rock-salt BaTe [Fm-3m] by QSGW → least direct gap by QSGW 3.93 eV
Ag₆SnO₈S [I4₁/amd, no. 141], neutral Ag vacancy by DFT-r2SCAN → change of the net moment by a vacancy 0.00 μB
CaZnC₂O₆ [R-3, no. 148], neutral O vacancy by r²SCAN with the RPA's correction → energy of a vacancy of O with the RPA's correction 4.76 eV
HgPbAg₂TeSe₃ [Cm, no. 8] by r²SCAN+rVV10 → energy of formation -0.15 eV/atom
FeAsO4 [Pnma] by r²SCAN+U → volume 11.9 Å³/atom; vs experimental value: FeAsO4 (P21/c): volume = 12.36 Å³/atom (diffraction)
GaNb₃Si(131) surface [Cmmm, no. 65] by the study of adsorption in HSE06 (starting from r²SCAN's structures) → adsorption energy of H by HSE06 -1.374 eV
Sc₄Sr₃O₉ [R3, no. 146] by r²SCAN+rVV10 → energy of formation -3.58 eV/atom
M-type gadolinium orthotantalate [C2/c, no. 15] by HSE06, on the structure from r²SCAN, of the electrons alone, at long wavelengths → birefringence 0.104, refractive index 2.037
Heusler AlAu₂Sc by DFT-r2SCAN → energy of formation -0.73 eV/atom
In₈Ag [I4/mmm, no. 139] by DFT-PBEsol → net moment 0.00 μB/atom
Hg2GeO4 [Pnma] by DFT-HSE06 → complexity factor of the electrons in HSE06 1, electron mass in HSE06, in the lightest direction 0.18 mₑ, electron mass in HSE06, in the heaviest direction 0.27 mₑ, least vertical distance from the electrons' band to the next, near its edge, in HSE06 1.76 eV, assured complexity factor of the electrons in HSE06 1, assured density-of-states mass of the electrons in HSE06 0.22 mₑ
Ga₂GeO₅ [Pnnm, no. 58] by DFT-HSE06 → volume 12.3 Å³/atom